Benchmark for PdBi (P63/mmc)

### Lattice constant a
| source | value | notes |
|---|---|---|
| r2SCAN | 4.265 Å | calculated |
| PBEsol | 4.261 Å | calculated |
| PBE | 4.318 Å | calculated |
| lab | 4.23 Å | sobolevskite |

### Lattice constant c
| source | value | notes |
|---|---|---|
| r2SCAN | 5.741 Å | calculated |
| PBE | 5.744 Å | calculated |
| PBEsol | 5.617 Å | calculated |
| lab | 5.69 Å | sobolevskite |

### Volume
| source | value | notes |
|---|---|---|
| PBEsol | 22.12 Å³/atom | calculated |
| r2SCAN+rVV10 | 22.28 Å³/atom | calculated |
| SevenNet-l3i5 (machine-learned potential) | 23.24 Å³/atom | calculated |
| MACE-MPA-0 (machine-learned potential) | 23.18 Å³/atom | calculated |
| r2SCAN | 22.63 Å³/atom | calculated |
| rSCAN | 22.7 Å³/atom | calculated |
| PW91 | 23.61 Å³/atom | calculated |
| MS2 | 22.09 Å³/atom | calculated |
| LDA | 21.44 Å³/atom | calculated |
| vdW-DF-cx | 22.26 Å³/atom | calculated |
| PET-MAD-S 1.6 (machine-learned potential) | 22.64 Å³/atom | calculated |
| PET-OMat-S (machine-learned potential) | 23.27 Å³/atom | calculated |
| PBE | 23.26 Å³/atom | calculated |
| the learned potential PET-MAD, at its own relaxed structure and not DFT's | 22.64 Å³/atom | calculated |
| lab | 22.04 Å³/atom | diffraction |

### Density
| source | value | notes |
|---|---|---|
| PBEsol | 11.85 g/cm³ | calculated |
| PBE | 11.26 g/cm³ | calculated |
| r2SCAN+rVV10 | 11.75 g/cm³ | calculated |
| r2SCAN | 11.57 g/cm³ | calculated |
| lab | 11.88 g/cm³ | sobolevskite, X-ray density |